Simulation summary

monoclinic WMoS4 (Pm) was studied in PBE+D3(BJ), where its calculated bandgap equals 0.8 eV. Experimentally, WMoS4 (alloy, P63/mmc) has a band gap of 1.4 eV (photoluminescence at ambient conditions).

zinc blende HfC (F-43m) was studied in optB88-vdW, where its volume per atom equals 16 Å³/atom.

Within DFT-PBEsol, hexagonal LaY (P-6m2) (ε_biax = +3.6% in the (0001) plane, all other strains zero) is found to have a DOS within ~0.2 eV of E_F of 2.006 states/eV per atom, a mean magnitude of the group velocity on the Fermi surface of 2.599 10⁵ m/s and an average of the two in-plane principal stresses (tension taken as positive) of 2.433 GPa.

cubic perovskite CsCdF3 was studied in DFT-PBE, where its volume per atom equals 19 Å³/atom.

Within PET-MAD-S 1.6+D3(BJ) (machine-learned potential), ZrHf2S4Se2 (P3m1) (-1% biaxial strain in the (0001) plane) is found to have a strain energy E_s of 1.944 meV atom⁻¹ and an average of the two in-plane principal stresses (tension taken as positive) of -1.474 GPa.

Hf3ZrCN3 (Pm) (+0.8% uniaxial strain along [100]) was studied in PET-OMAD-S (machine-learned potential), where its strain energy E_s equals 0.989 meV atom⁻¹ and its uniaxial stress (tension positive) equals 3.407 GPa.

spinel ZnIn2O4 (Fd-3m) was studied in vdW-DF-C09, where its volume per atom equals 13 Å³/atom.

Within r2SCAN+D3(BJ), orthorhombic SnF2Br2 (Cmmm) (-1.2% isotropic strain within the (010) plane) is found to have a largest Sn–ligand distance in the first coordination shell of 2.064 Å and a strain component in the direction normal to (010) of 0.299 %.

Within DFT-r2SCAN, Ga3AlP4 (P-4m2) is found to have a stiffness matrix element C33 of 140.6 GPa, a stiffness matrix element C44 of 70.99 GPa, a Poisson's ratio (Voigt–Reuss–Hill average) of 0.238, an empirically predicted hardness H_V of 8.476 GPa, a v_L (polycrystal) of 6.667 km/s and a polycrystalline shear wave velocity of 3.908 km/s.

Within DFT (LDA), a sheet of ZrO2 is found to have an ionisation energy of 8.2 eV.

Within revPBE, orthorhombic In3GaSe4 (Cmmm) is found to have a DOS within ~0.2 eV of E_F of 0.383 states/eV per atom.

hexagonal WVS4 (P-6m2) was studied in DFT-r2SCAN (remark: doubtful: it includes the strain energy of another functional's geometry), where its E_form equals -1.0 eV per atom.

Within PBE+SOC, trigonal HfMoN2 (P-3m1) is found to have a mean magnitude of the group velocity on the Fermi surface of 3.649 10⁵ m/s.

rhombohedral LiInCl4 (R-3m) (at 2 gigapascals) was studied in DFT-PBE, where its volume per atom equals 22 Å³/atom.

trigonal Si3Ge2Sn (P3m1) (-0.5% isotropic strain within the (0001) plane) was studied in GFN1-xTB (tight binding), where its lowest Γ-point phonon frequency excluding acoustic modes (imaginary reported as negative) equals 37.22 cm^-1.

Within DFT-PBE, tetragonal Ge4Si (I-4m2) is found to have an E_form of 0.0 eV per atom.

Cu2O (Pn-3m) (+4.5% uniaxial strain along [110]) was studied in MACE-MPA-0 (machine-learned potential), where its strain energy E_s equals 1.708 meV atom⁻¹ and its uniaxial stress (tension positive) equals 0.878 GPa.

Within r2SCAN+rVV10, tetragonal HfSiC2 (P-4m2) is found to have an E_form of -0.1 eV per atom.

orthorhombic CoNiGe2 (Pmc21) was studied in DFT-r2SCAN, where its E_form equals -0.2 eV per atom.

Within CHGNet 0.3.0 (machine-learned potential), rock salt GeS (Fm-3m) is found to have a volume per atom of 20 Å³/atom. In the lab, GeS (Pnma) shows a volume of 20.48 Å³/atom (diffraction).

Within DFT-PBEsol, rhombohedral Ge7Si5 (R3) is found to have an E_form of 0.0 eV per atom.

Within DFT-r2SCAN, monoclinic CdMnSeTe (Cm) (+1.5% uniaxial strain parallel to [100]) is found to have a net magnetization of 0.0 μB/atom.

rhombohedral PbLaAl2O6 (R32) was studied in DFT-PBE, where its DOS within ~0.2 eV of E_F equals 0.248 states/eV per atom.

Within HSE06@PBE, trigonal Al6P5As (P3m1) (-1% isotropic strain within the (0001) plane) is found to have a calculated direct band gap of 2.978 eV.

Within HSE06@PBE, orthorhombic HfZr3Se8 (Amm2) is found to have a calculated bandgap of 1.3 eV.

rhombohedral Ge3Si3N8 (R-3m) was studied in LAK, where its directionally averaged hole effective mass (harmonic mean) equals 0.671 m0.

Al2NP (P3m1) (-1% biaxial strain in the (0001) plane) was studied in DFT-r2SCAN, where its strain component in the direction normal to (0001) equals 0.467 %.

orthorhombic CsGaSeTe (Fmmm) was studied in DFT-PBE, where its volume per atom equals 36 Å³/atom.

rhombohedral CaCo3VO8 (R-3m) was studied in PBE+U, where its maximum site-projected spin moment equals 0.000 μ_B.

Within PBE+D3, orthorhombic SnSi2O6 (C222) (remark: doubtful: it includes the strain energy of another functional's geometry) is found to have an E_form of -2.2 eV per atom.

Within LAK, cubic NbP (Fm-3m) (remark: doubtful: it includes the strain energy of another functional's geometry) is found to have an E_form of -0.6 eV per atom.

trigonal PdMnSbBi (P3m1) was studied in DFT-PBEsol, where its net magnetization equals 0.0 μB/atom.